Within DFT (LDA), S₈Sn₃V (P2/m, No. 10) (+1.5% strain along [100], no Poisson relaxation) is found to have a computed VBM–CBM gap of 0.0 eV. InAlAsSb (Pmm2) (+1% biaxial strain in the (001) plane) was studied in PBE+D4, where its computed VBM–CBM gap equals 0.2 eV. Within HSE06@PBE, cubic barium zirconate (Pm3̄m, No. 221) (+2% strain along [111], no Poisson relaxation) is found to have a computed VBM–CBM gap of 4.9 eV. In the lab, unstrained BaZrO3 (perovskite, Pm-3m) shows a band gap of 5.0 eV (powder, optical spectroscopy). Within DFT (LDA), Al3PAsSb (P3m1) (on the lattice of Ga3PAsSb) is found to have a computed VBM–CBM gap of 0.5 eV. Mo2GaC MAX phase (P63/mmc) (-2.4% biaxial strain in the (11-20) plane) was studied in DFT-PBEsol, where its computed VBM–CBM gap equals 0.0 eV. Experimentally, unstrained Mo2GaC (P63/mmc) has a band gap of 0 eV (a metal, no gap). Within PBE0, Cd₂Hg₃S₃Te₃Zn (Cm, No. 8) (under biaxial strain of +0.5% in the (001) plane) is found to have a computed VBM–CBM gap of 0.8 eV. BiO₂Rb (R3̄m, No. 166) was studied in HSE06@PBE, where its computed VBM–CBM gap equals 1.8 eV. Within HSE06@PBE, gallium nitride (under biaxial strain of -1.5% in the (112̄0) plane) is found to have a computed VBM–CBM gap of 3.1 eV. Experimentally, unstrained GaN (wurtzite, P63mc) has a band gap of 3.42 eV (300 K). Within DFT (LDA), ordered Ta₀.₅Nb₀.₅O₂ (Cmmm, No. 65) (at 12 GPa) is found to have a computed VBM–CBM gap of 0.0 eV. MgZn2O3 (P3m1) (P3m1 order with 17% unlike pairs) was studied in PBE0, where its computed VBM–CBM gap equals 3.5 eV. Experiment gives MgZn2O3 (alloy, P63mc) a band gap of 3.99 eV (film, optical transmission). Within GFN1-xTB (tight binding), W2SSe3 (P3m1) is found to have a computed VBM–CBM gap of 1.0 eV. Within PBE0@PBE, Ba₂BiSbZn (Ima2, No. 46) is found to have a computed VBM–CBM gap of 1.2 eV. Within GLLB-SC, bismuth oxide (P3̄m1, No. 164) (at 4.5 GPa) is found to have a computed VBM–CBM gap of 2.6 eV. In the lab, Bi2O3 (phase not stated) at ambient pressure shows a band gap of 2.8 eV (300 K, direct). ordered Hf₀.₇₅Zr₀.₂₅O₂ (P1, No. 1) was studied in HSE06@PBE, where its computed VBM–CBM gap equals 6.1 eV. BaIP (Cc, No. 9) (under biaxial strain of +2.4% in the (100) plane) was studied in HSE06@PBE, where its computed VBM–CBM gap equals 0.9 eV. Within DFT-r2SCAN, 2H-tungsten ditelluride is found to have a computed VBM–CBM gap of 0.9 eV. As measured, WTe2 (1T', 6-layer polytype) has a band gap of 0.06 eV (quantum spin Hall monolayer on bilayer graphene/6H-SiC, scanning tunneling spectroscopy).